Simulation summary

Task: estimate the v2-sregTM result for Pb3CdSeTe3 in Cm (+1% biaxial strain in the (001) plane).
Answer: computed smallest direct gap 1.007 eV

Experiment gives ScAs (Fm-3m) a formation enthalpy of -268 kJ/mol (298 K, thermochemical tables).
Q: What does r2SCAN give for ScAs (scandium monoarsenide) in No. 194?
A: The E_form is -1.53 eV per atom.

Task: estimate the PBEsol result for BeCd3Te4 in No. 121 ([100]–[001] shear strain: +2.25%).
Answer: strain energy 1.197 meV per atom and shear stress τ 0.559 GPa

Task: estimate the MACE-MPA-0 (machine-learned potential) result for MgTaRuPt in No. 216.
Answer: cell volume per atom 15.7 Å³ per atom

Q: What does SevenNet-0 (machine-learned potential) give for Yb3PbC in No. 221?
A: The lowest optical-branch frequency at the BZ center (negative for an imaginary mode) is 28.62 1/cm.

Q: What does LDA give for K4ZnAsP in R3m?
A: The electron effective mass is 0.26 m_e.

Q: What does r2SCAN give for SrPtBr6 in No. 148?
A: The computed smallest direct gap is 1.602 eV.

Task: estimate the PBEsol result for Ca2AsH in P4/nmm.
Answer: total (electronic + ionic) dielectric constant 19.8

Q: What does r²SCAN+rVV10 give for Ni2MoS2Se4 in No. 156?
A: The E_form is -0.40 eV per atom.

Task: estimate the SCAN+rVV10 result for HgGaCl4 in P-1 (+2.4% uniaxial strain along [100]).
Answer: computed smallest direct gap 3.281 eV

Task: estimate the MACE-MPA-0 (machine-learned potential) result for Cd3Zn4S5Se2 in No. 160 (remark: without LO-TO splitting).
Answer: maximum zone-center phonon frequency (no LO-TO splitting) 307 1/cm

Task: estimate the PBEsol result for V4ZnC2As in No. 187.
Answer: lowest optical-branch frequency at the BZ center (negative for an imaginary mode) 103.6 1/cm

Q: What does SG4 give for BaAu2F12 in No. 115 (remark: doubtful)?
A: The electron effective mass is 1.94 m_e.

Task: estimate the AM05 result for WCo2 in No. 227 (ferromagnetically ordered).
Answer: computed bandgap energy 0.00 eV

Task: estimate the SevenNet-l3i5 (machine-learned potential) result for Sc5AgS8 in No. 216.
Answer: cell volume per atom 22.3 Å³ per atom

Task: estimate the PET-MAD-S 1.6 (machine-learned potential) result for Sc4Ru3Pd in No. 141.
Answer: isotropic shear modulus μ (Hill approximation) 62.17 GPa, E_VRH 159.6 GPa, maximum phonon frequency at Γ (simulation cell) 311.8 1/cm, ΔE relative to the P4/mmm configuration -5.383 meV per atom, ν_H 0.283 and polycrystalline longitudinal elastic wave velocity v_l 5.279 km s⁻¹